Simulation summary

tetragonal YPd2O4 [I41/a]
functional: r2SCAN
volume: 11.8 Å³/atom

NbZn2Al [P4/mmm]
functional: anisotropic Eliashberg theory in r2SCAN
superconducting temperature by anisotropic Eliashberg theory in r2SCAN, with any correction for spin-orbit coupling: 0.0 K

quadruple perovskite TmCu3Mn4O12 [Im-3]
functional: r2SCAN
bulk modulus: 234 GPa

Nb5Ge3B [P63/mcm]
functional: r2SCAN
formation energy: -0.63 eV/atom

trigonal BaCa2O3 [P-3m1]
functional: r2SCAN
volume: 16.0 Å³/atom

tetragonal CuAlTe2 [I-42d], temperature: 300
functional: Boltzmann equation in r2SCAN
mean lattice thermal conductivity in r2SCAN at 300 K: 9.8 W/(m K)
lattice thermal conductivity in its worst direction at 300 K by the Boltzmann equation in r2SCAN: 9.68 W/(m K)
ratio of the best direction's lattice thermal conductivity to the worst's at 300 K by the Boltzmann equation in r2SCAN: 1.02
mean width of the phonons, as a share of their frequency, at 300 K by the Boltzmann equation in r2SCAN: 1.07 %
share of the lattice thermal conductivity that is tunnelling between modes at 300 K by the Boltzmann equation in r2SCAN: 1.14 %
measured: thermal conductivity = 0.0325 W/(cm K) (chalcopyrite)

BaCd [Pm-3m], (211) surface
functional: r2SCAN+rVV10
remark: perhaps lowered by a distortion
surface energy: 0.61 J/m2

orthorhombic Sc2GaP [Cmcm], temperature: 300, grain: 20, mass of: Ga, mass: 209.0
functional: Boltzmann equation in r2SCAN+rVV10, with Ga's mass set to 209
remark: without scattering by electrons; metallic, and in good metals electrons carry most of the heat; the lattice part leaves out scattering by electrons, so may be too high
mean lattice thermal conductivity at 300 K by the Boltzmann equation in r2SCAN, with one element's mass changed: 10.06 W/(m K)
lattice thermal conductivity in its best direction at 300 K by the Boltzmann equation in r2SCAN, with one element's mass changed: 13.89 W/(m K)
lattice thermal conductivity in its worst direction at 300 K by the Boltzmann equation in r2SCAN, with one element's mass changed: 3.96 W/(m K)
ratio of the best direction's lattice thermal conductivity to the worst's at 300 K by the Boltzmann equation in r2SCAN, with one element's mass changed: 3.51
mean lattice thermal conductivity with one isotope of each element at 300 K by the Boltzmann equation in r2SCAN, with one element's mass changed: 10.24 W/(m K)
lattice thermal conductivity along a at 300 K by the Boltzmann equation in r2SCAN, with one element's mass changed: 12.34 W/(m K)

Nb2VC2 [C2/c]
functional: r2SCAN
volume: 12.3 Å³/atom

Cs2Cu2ZrS4 [C222]
functional: r2SCAN+rVV10
formation energy: -1.27 eV/atom

tetragonal BeAl2SiN4 [I-42m]
functional: r2SCAN
bulk modulus: 219 GPa

tetragonal La5IrSe4 [I4/mmm]
functional: optB86b-vdW
volume: 27.7 Å³/atom

orthorhombic In4Te3 [Pnnm]
functional: r2SCAN+rVV10
volume: 32.1 Å³/atom
measured: volume = 31.62 Å³/atom (diffraction)

hexagonal ScIrGe [P-62m]
functional: r2SCAN, with independent particles
film's extinction coefficient k at 365 nm: 2.49
film's refractive index n at 365 nm: 3.06

rhombohedral Sr3CaIrO6 [R-3c]
functional: Meep, on r2SCAN with the gap of HSE06
wire-grid extinction ratio at 248 nm: 5.3 dB
wire-grid transmittance at 248 nm: 79 %

hexagonal Mn2Co3Si [P63/mmc]
functional: PBEsol
bulk modulus: 198 GPa

Al2AsP [P-4m2]
functional: HSE06
computed least direct gap: 2.13 eV
computed band gap with spin-orbit coupling: 1.82 eV
density: 3.06 g/cm³
energy above competing phases: 8 meV/atom

cubic AuInAl [F-43m]
functional: r2SCAN
formation energy: -0.31 eV/atom

monoclinic Cu2SiSe3 [Cc]
functional: r2SCAN
magnetic moment: 0.00 μB/atom

Ge2TeS2 [Cc]
functional: AMSET without the carriers' screening of phonons (r2SCAN's bands fitted to HSE06's, with spin-orbit coupling)
mobility of holes at 600 K by AMSET: 6 cm²/(V s)
Seebeck coefficient with 10¹⁹ holes per cm³ at 600 K by AMSET: 436 μV/K
mobility of holes at 600 K by AMSET along the second-best axis: 6 cm²/(V s)
rate at which polar phonons scatter holes in the pure crystal at 600 K: 232.0 per ps
share of polar phonons in the pure crystal's scattering of holes at 600 K: 83 %
conductivity with 10¹⁹ holes per cm³ at 600 K by AMSET: 8 S/cm

cubic CdRh2O4 [Fd-3m], temperature: 300
functional: PBEsol
lattice thermal conductivity along c at 300 K by the Boltzmann equation in PBEsol: 22.04 W/(m K)

tetragonal Ba3OTe2 [P4/nmm]
functional: HSE06
computed band gap: 1.21 eV

cubic MnRhBe2 [Fm-3m]
functional: r2SCAN
ratio of the second-greatest to the greatest of the three principal plasma energies: 1
share of sunlight that a flat surface absorbs: 41 %
transmittance of daylight through a film 10 nm thick: 25 %
plasmonic quality −ε1/ε2 at 633 nm: 0.04
reflectance at 633 nm: 53 %
contrast of the reflectance between polarisations at 633 nm: 0 points

hexagonal Mg5(AsO4)3F [P63/m]
functional: G0W0@r2SCAN (with r2SCAN's spin-orbit coupling added)
computed least direct gap by G0W0 with spin-orbit coupling: 7.21 eV
computed excess of the least direct gap over the band gap by G0W0 with spin-orbit coupling: 0.15 eV